DFT results

r2SCAN predicts that cubic TiC (+1.2% biaxial strain in the (001) plane) has a phonon resistivity ρ_ph perpendicular to c at room temperature of 13.29 μΩ-cm, a phonon-induced electrical resistivity in the c direction at room temperature of 12.21 μΩ-cm, an e-ph coupling constant of 0.216 and an electron mean free path at room temperature of 21.09 nm. Experimentally, unstrained TiC (face centered cubic, Fm-3m) has a resistivity of 60 μΩ cm (293 K). Experimentally, unstrained TiC (face-centred cubic, Fm-3m) has a resistivity of 68 μΩ cm (298 K).

PBEsol gives LuAsO3 (R-3c, rhombohedral) (remark: doubtful: the cell is unstable against strain in DFT) an elastic stiffness coefficient c11 of 155.9 GPa, an elastic stiffness coefficient c12 of 243.0 GPa, an elastic stiffness coefficient c13 of 85.57 GPa, an elastic stiffness coefficient c33 of 115.9 GPa and an elastic stiffness coefficient c44 of 35.44 GPa.

r2SCAN gives C15 CaNi2 (Fd-3m) an e-ph coupling constant of 0.223 and an electron mean free path at room temperature of 6.165 nm.

r2SCAN predicts that B1 LaTe (-4.5% biaxial strain in the (111) plane, other dimensions held) has a ρ(300 K) of 20.1 μΩ-cm. As measured, unstrained LaTe (NaCl type, Fm-3m) has a resistivity of 50 μΩ cm.

HSE06@PBE predicts that LiHF2 (R-3m, rhombohedral) has a theoretical minimum direct band gap of 10.56 eV.

r2SCAN predicts that Ga2InP3 (gallium indium phosphide) (P3m1, trigonal) has a V/N of 22.2 Å³/atom.

PET-OMat-S+D3(BJ) (machine-learned potential) predicts that ScInGaN3 (P3m1) has a ΔE_f of -0.69 eV/atom.

r2SCAN gives TlSe-type InTlSe2 a ΔE_f of -0.67 eV/atom.

LDA predicts that Nb7Au intermetallic (Im-3m, cubic) has a D(E) averaged from about 0.4 eV below to about 0.4 eV above E_F of 0.868 states/eV per atom, a G_Hill of 75.16 GPa, a Young's modulus (Voigt–Reuss–Hill average) of 200.8 GPa, an elastic stiffness coefficient c11 of 304.2 GPa, an elastic stiffness coefficient c12 of 154.0 GPa and an elastic stiffness coefficient c44 of 75.21 GPa.

PBEsol predicts that c-BN (at 20 GPa) (remark: without LO-TO splitting) has a highest phonon wavenumber at q = 0 (without LO–TO splitting) of 1109 cm-1. As measured, BN (zinc blende (cubic), F-43m) at ambient pressure has a highest zone-centre phonon of 1056 cm⁻¹ (Raman scattering).

Stillinger-Weber (force field) gives ZnHgSeTe (R3m, rhombohedral) a lowest zone-center optical phonon frequency (negative if imaginary) of 57.67 cm-1.

PBEsol predicts that AlBP2 (P3m1, trigonal) has a theoretical band gap of 0.30 eV.

PET-OMAD-S (machine-learned potential) gives Heusler InNi2Zr (remark: without LO-TO splitting) a highest phonon wavenumber at q = 0 (without LO–TO splitting) of 199 cm-1.

LDA gives Co2ZrSi2 (cobalt zirconium silicide) (Fmmm, orthorhombic) a V/N of 12.8 Å³/atom.

PBEsol gives TaRuCo2 intermetallic (P4/mmm, tetragonal) a V/N of 12.5 Å³/atom.

PBEsol gives cubic ZrN (at 4 GPa) an e-ph coupling constant of 0.670 and an electron mean free path at room temperature of 6.434 nm. In experiments on ZrN (Fm-3m) at ambient pressure, the electron–phonon coupling constant is 0.67.

PBEsol predicts that L11 CuPt (at 1.5 GPa) has a D(E) averaged from about 0.2 eV below to about 0.2 eV above E_F of 0.415 states/eV per atom and an average electron speed at the Fermi level of 7.530 10⁵ m/s.

PET-OMAD-S (machine-learned potential) predicts that ordered Ge0.25Si0.75 (P-4m2, tetragonal) has an elastic stiffness coefficient c44 of 59.45 GPa, a ν_H of 0.256, a H_V (empirical estimate) of 7.245 GPa, an isotropic aggregate V_P of 6.803 km s⁻¹, an aggregate shear-wave velocity V_S of 3.895 km s⁻¹ and a Debye characteristic temperature from elastic data of 470.0 K.

PBEsol predicts that In2GaN3 (I4/mmm) (remark: doubtful: the gap is so narrow that the bands may be inverted) has an average electron effective mass of 0.09 m0.

PET-OMAD-S (machine-learned potential) predicts that L12 Ga3Sc (Pm-3m, cubic) (-1.5% biaxial strain in the (111) plane) has an energy relative to the unstrained structure of 3.218 meV atom⁻¹ and an average in-plane normal stress (+ tensile, − compressive) of -2.218 GPa.

PBEsol predicts that AlB2-type NbB2 (P6/mmm) (-1% uniaxial strain along [0001]) has a ρ(300 K) of 8.1 μΩ-cm. When unstrained NbB2 (P6/mmm) is measured, the resistivity is 32 μΩ cm (300 K).

PBEsol gives KTaO3 (Pm-3m) (-1.5% uniaxial strain along [001]) (remark: without LO-TO splitting) a highest phonon wavenumber at q = 0 (without LO–TO splitting) of 584 cm-1. In the lab, unstrained KTaO3 (cubic perovskite, Pm-3m) shows a highest zone-centre phonon of 838 cm⁻¹ (295 K, infrared reflectance).

PET-OMAD-S (machine-learned potential) gives half-Heusler MgAuSn (F-43m) a bulk modulus of 72 GPa.

PBEsol gives Nb3Al5 intermetallic (P4/mmm, tetragonal) a theoretical band gap of 0.00 eV.